[PET-OMat-S (machine-learned potential)] W3GeSi5 (Cm): volume = 14.0 Å³/atom
[DFT (PBEsol)] Cr2ZrTiN4 (No. 25): formation energy = -1.23 eV/atom
[HSE06@PBE] Sb2STe2, atomically thin sheet, under an in-plane biaxial strain of +2.25% (remark: doubtful: the k-points may have missed a band edge, or a crossing of bands): computed smallest direct gap = 1.296 eV
[GFN1-xTB (tight binding)] GeSi3 (P3m1), -1.5% biaxial strain in the (0001) plane: volume = 22.1 Å³/atom
[rigid-ion Morse (force field)] MgZnGe2O6 (R3), +2% biaxial strain in the (0001) plane: volume = 10.1 Å³/atom
[DFT (PBE)] InGa2AlO6 (No. 146), (0001)-plane biaxial strain: +1%: lattice constant a = 5.184 Å, lattice constant c = 13.72 Å, density = 5.884 g/cm³, mean distance to the nearest neighbour = 1.967 Å, shortest distance from Al to its first shell of neighbours = 1.946 Å, longest distance from Al to its first shell of neighbours = 1.970 Å
[GFN1-xTB (tight binding)] InGa6YN8 (No. 111): lowest optical phonon at the zone centre (negative if imaginary) = 60.00 cm⁻¹
[GFN1-xTB (tight binding)] dhcp Pd: volume = 15.8 Å³/atom; vs experimental value: Pd (Fm-3m): volume 14.75 Å³/atom (diffraction)